monoclinic wolframite-type CuWO$_4$ [P2/c, no. 13], +3% biaxial strain in the (010) plane, other dimensions held
functional: PBEsol
remark: not the ground state; doubtful: two programs disagree under PBEsol
density of states within about 0.4 eV of the Fermi energy: 0.300 states/eV per atom
spin polarization around the Fermi energy: -32.77 %
strain energy: 15.89 meV per atom
mean in-plane stress (negative in compression): 7.443 GPa

Hf$_4$IrAu [P4/mmm, no. 123], +3% uniaxial strain along [001]
functional: LDA
density of states within about 0.2 eV of the Fermi energy: 0.520 states/eV per atom
longitudinal stress in uniaxial tension (+) or compression (−): 3.050 GPa

6H-CdI2 [P3m1]
functional: r²SCAN+rVV10
atomic volume: 36 Å³/atom
experiment: CdI2 (R-3m): volume 35.47 Å³/atom (diffraction)

AuAsO$_4$ [I$\bar{4}$, no. 82]
functional: HSEsol
average electron effective mass: 1.83 mₑ

SrHg$_2$Ge$_2$ [I4/mmm, no. 139], on the lattice of SrHg2In2
functional: r2SCAN
lowest zone-centre optic mode frequency (negative when imaginary): -79.91 cm-1

Cu$_3$SbS$_4$ [P$\bar{4}$3m, no. 215]
functional: PET-OMAD-S (machine-learned potential)
bulk modulus K: 77 GPa

HfAu$_3$ [I4/mmm, no. 139]
functional: r²SCAN+SOC
density of states within about 0.2 eV of the Fermi energy: 0.451 states/eV per atom
mean Fermi speed: 6.315 10⁵ m/s

TlIrTe$_2$ [P$\bar{3}$m1, no. 164]
functional: HSE06
lowest zone-centre optic mode frequency (negative when imaginary): 33.44 cm-1

BaCaBi$_2$O$_4$I$_2$ [Amm2, no. 38], +3% biaxial strain in the (001) plane
functional: SevenNet-0 (machine-learned potential)
atomic volume: 25 Å³/atom

Li$_2$MnSnSe$_4$ [I$\bar{4}$, no. 82], -3% biaxial strain in the (001) plane
functional: PBEsol
total magnetic moment per atom: 0.0 μB/atom

Y$_3$Pd$_2$Zn [P4/mmm, no. 123]
functional: HSE06
atomic volume: 22 Å³/atom

Hf2GaO [R3m]
functional: r2SCAN
lowest zone-centre optic mode frequency (negative when imaginary): 83.51 cm-1